Simulation summary

## monoclinic MgNiF5 [No. 15]
HSE results
high-frequency dielectric constant: 2.43
RI: 1.56
linear birefringence: 0.076
normal-incidence reflectance below the band gap: 0.048
electronic polarizability: 6.19 Å³ per formula unit

## rhombohedral Rb2K2BeAs2 [No. 166], T = 300 K
r2SCAN+rVV10 results
lattice thermal conductivity κL of an individual 100 nm crystallite along the a axis: 0.93 W m-1 K-1
lattice contribution to the thermal conductivity along b within one grain of size 100 nm: 0.93 W m-1 K-1
κL ∥ c (within one 100 nm grain): 0.87 W m-1 K-1

## tetragonal PdCrSnO6 [No. 102]
r²SCAN results
root-mean-square displacement of oxygen along the c axis at 298 K: 0.062 Å
rms displacement of O perpendicular to c at 298 K: 0.079 Å

## orthorhombic SrScAsH2 [No. 63], T = 600 K
r²SCAN results
phonon frequency below which 50% of the heat is carried: 82 cm-1
phonon frequency below which 90% of the heat is carried: 184 cm-1

## eulytine (Bi4Si3O12), T = 300 K
r²SCAN results
median phonon MFP for thermal transport: 69 nm
median vg of heat-carrying phonons: 2.4 km s⁻¹
median lifetime of heat-carrying phonons: 24 ps

## WSe2 [P63mc]
HSE results
high-frequency dielectric constant: 11.2
RI: 3.35
linear birefringence: 1.305
normal-incidence reflectance below the band gap: 0.292
electronic polarizability: 11.6 Å³ per formula unit
expt.: WSe2 (P63/mmc): refractive index = 4.5; WSe2 (layered, uniaxial, P63/mmc): size of the birefringence = 1.34 (at 1550 nm, optically negative, spectroscopic ellipsometry)

## rhombohedral MgRh4Ga3 [No. 166]
r²SCAN results
(1/ρ)(dρ/dT) at 300 K: 0.37 % per K
specific electrical resistance at 77 K: 0.64 micro-ohm cm
electrical resistivity ρ at 300 K of a 8 nm wire oriented along the most favourable of the three axes: 25 micro-ohm cm
current-weighted carrier mean free path ℓ (300 K): 53 nm
Drude relaxation time at 300 K: 51 fs
electronic thermal conductivity LσT at 300 K (Wiedemann–Franz): 170 W m-1 K-1

## trigonal YScPt2Ga2 [No. 164]
PBEsol with spin–orbit coupling results
plasma frequency along the a axis: 4.5 eV
ωp (E ∥ c): 5.2 eV

## BaAuSn3 [I4mm]
r²SCAN results
1D u_rms(Ba) at 298 K: 0.127 Å
1D u_rms(Au) at 298 K: 0.120 Å
1D u_rms(Sn) at 298 K: 0.111 Å

## tetragonal ordered Mg0.25Hg0.5Cd0.25Te [No. 121]
r2SCAN and r2SCAN+rVV10 results
εs: 15

## CaZn2As2 [P-3m1], holes
HSE06 with spin–orbit coupling results
thermopower at 900 K for a doping level of 1e+18 cm⁻³: 561 μV/K
thermopower at 900 K for a doping level of 1e+19 cm⁻³: 370 μV/K
thermopower at 900 K for a doping level of 1e+20 cm⁻³: 193 μV/K
thermopower at 900 K for a doping level of 1e+21 cm⁻³: 80 μV/K

## tetragonal BeCdGe2P4 [No. 82], hole transport
r2SCAN with spin–orbit coupling results
thermopower at 300 K for a doping level of 1e+18 cm⁻³: 466 μV/K
thermopower at 300 K for a doping level of 1e+19 cm⁻³: 277 μV/K
thermopower at 300 K for a doping level of 1e+20 cm⁻³: 124 μV/K
thermopower at 300 K for a doping level of 1e+21 cm⁻³: 51 μV/K

## Ca5Si3 [I4/mcm]
r²SCAN results
calcium phonon band centre: 157 cm-1
silicon phonon band centre: 212 cm-1

## YNiSi3 [Cmmm]
r²SCAN results
orientation-averaged linear CTE (1000 K): 10.5 ppm/K
orientation-averaged linear CTE (1300 K): 10.6 ppm/K

## tetragonal ordered Cd0.5Zn0.5Te [No. 122]
r2SCAN+rVV10 results
percentage lattice strain Δa/a at 1% volume dilatation: 0.32
percent c-axis strain at 1% volumetric strain: 0.35

## hexagonal Er3BeCrS7 [No. 173], T = 300 K
r²SCAN results
median velocity of phonons carrying heat along the best-conducting direction: 2.0 km s⁻¹
median lifetime of phonons carrying heat along the best-conducting direction: 10 ps

## RuB [P-6m2]
r²SCAN results
dimensionless electron–phonon coupling (EPC) strength λ: 0.24
proportion of the total e-ph coupling strength λ carried by the three lowest-lying branches: 78 %
superconducting Tc: 0.00 K
anisotropic Tc: 0.00 K
electronic heat capacity coefficient renormalised by electron-phonon coupling: 1.5 mJ/(K² mol of formula units)
sum of the spin-up and spin-down DOS at the Fermi energy: 0.25 per eV per atom

## rhombohedral Bi3InTe6 [No. 160]
r2SCAN+rVV10 and r2SCAN results
directionally averaged high-frequency permittivity: 22.35

## trigonal HfZr2Se6 [No. 164]
HSE06 with spin–orbit coupling results
600 K conductivity-to-relaxation-time ratio (undoped): 0.0038 ×10¹⁸ per Ω m s
900 K conductivity-to-relaxation-time ratio (undoped): 0.098 ×10¹⁸ per Ω m s

## tetragonal K3VO4 [No. 121]
r²SCAN results
stiffness matrix element C11: 53.4 GPa
stiffness matrix element C12: 27.9 GPa
stiffness matrix element C13: 33.7 GPa
stiffness matrix element C33: 44.8 GPa
stiffness matrix element C44: 11.4 GPa
stiffness matrix element C66: 7.7 GPa

## β-SnB4O7, T = 300 K
r²SCAN results
median phonon MFP for thermal transport: 7.1 nm
median vg of heat-carrying phonons: 2.9 km s⁻¹
median lifetime of heat-carrying phonons: 2.6 ps

## cubic Y3Pd20P6 [No. 225]
r²SCAN results
superconducting pairing gap: 0.15 meV
relative width of the superconducting gap distribution: 23 %
London penetration length: 85 nm
coherence length in the superconducting state: 300 nm
electronic heat capacity coefficient renormalised by electron-phonon coupling: 48 mJ/(K² mol of formula units)
sum of the spin-up and spin-down DOS at the Fermi energy: 0.46 per eV per atom

## orthorhombic CaInAlS4 [No. 63]
r²SCAN results
εs: 10

## tetragonal PbZrO3 [No. 99]
r²SCAN results
max. electronic part of the linear EO coefficient r: 0.94 pm/V